compound  symmetry  measured  method  volume per atom [Å³/atom]
Ti2Ge3Si  Pmma  -  DFT-r2SCAN  15.6
dilithium cuprate  Immm  volume = 9.85 Å³/atom (diffraction)  r2SCAN+U  9.7